DFT (r2SCAN) gives K2ZnF4 (I4/mmm) a lattice constant a of 4.048 Å, a c-axis length of 13.05 Å, a theoretical density of 3.408 g/cm³ and an average nearest-neighbor distance of 2.191 Å. Measurements on K2ZnF4 (I4/mmm) find a = 4.056, c = 13.11 Å (298 K, powder X-ray diffraction).